Simulation summary

AuLaSSrTe2 (Cmcm), +1.6% (001) biaxial strain, out-of-plane dimension fixed by HSE06 hybrid DFT → calculated lowest direct bandgap 1.447 eV
MgS4Te2Zn5 (P3m1) by HSE12s → calculated lowest direct bandgap 1.253 eV
wurtzite silicon carbide, +4.5% shear, axes [1-100] and [11-20] by r2SCAN meta-GGA → calculated lowest direct bandgap 4.295 eV [measured: unstrained SiC (3C, F-43m): smallest direct gap = 5.8 eV (X5v-X1c critical point transition, assigned with band calculation, reflectivity)]
Br2IIn (C2/m) by TASK → calculated lowest direct bandgap 2.053 eV
PZO (R-3c), keeping the BaZrO3 lattice by HSE06 hybrid DFT (remark: doubtful: two programs disagree under PBEsol) → calculated lowest direct bandgap 3.776 eV
tin nitride (Pnma), keeping the Zr3N4 lattice by r2SCAN meta-GGA → calculated lowest direct bandgap 0.724 eV [measured: unstrained Sn3N4 (Fd-3m): band gap = 1.6 eV (powder, soft X-ray absorption and emission spectroscopy)]
I5LiSn2 (C2) by DFT (PBEsol) → calculated lowest direct bandgap 1.274 eV
Ge2PbSi8Sn (P1), -1.2% (010) biaxial strain by MN15 → calculated lowest direct bandgap 2.145 eV
ordered In0.25Ga0.5Al0.25Sb (P-42m), +1% (001) biaxial strain by HSE06 hybrid DFT → calculated lowest direct bandgap 0.619 eV, E_strain 1.558 meV atom⁻¹, average in-plane stress (σxx + σyy)/2 (tensile > 0) 0.809 GPa
Ba6S8Sn (Fm-3m) by RS-DDH → calculated lowest direct bandgap 2.498 eV
C3GeSi4 (I-42m), +1.6% strain applied along the [001] axis by DFT-LDA (remark: doubtful: the gap is so narrow that the bands may be crossed or inverted) → calculated lowest direct bandgap 0.246 eV
Cd4O5Sr (I4/m) by r2SCAN meta-GGA → calculated lowest direct bandgap 1.315 eV